Computed values

AlTaO4 (Cmmm) was studied in LDA, where its volume equals 10 Å³ per atom. In experiments on AlTaO4 (C2/m), the volume is 11.73 Å³/atom (diffraction).
Within PBE+D3(BJ), In9Ga3Se6TeS5 (P31m) (-3% biaxial strain in the (0001) plane) is found to have a volume of 26 Å³ per atom.